DFT results

Al2AsBi [P3m1] was studied in DFT (LDA), where its formation energy per atom equals -0.17 eV atom⁻¹.
Within PET-OMat-S (machine-learned potential), Sn2PbSi5 [Cmm2, #35] (remark: without LO-TO splitting) is found to have a highest optical phonon frequency at Γ of 411 cm^-1.
When unstrained MgO (Fm-3m) is measured, the volume is 9.34 Å³/atom (diffraction). Within DFT (LDA), MgO [Fm-3m] (+3% biaxial strain in the (111) plane) is found to have a volume per atom of 9.6 Å³/atom.
CdGa2O4 [R3m] was studied in GFN1-xTB (tight binding) (remark: doubtful: the cell is unstable against strain in DFT), where its shear modulus (VRH average) equals 11.54 GPa, its Young's modulus (Voigt–Reuss–Hill average) equals 32.20 GPa, its C11 equals 112.2 GPa, its C12 equals 75.76 GPa, its C13 equals 26.73 GPa and its C33 equals 49.67 GPa.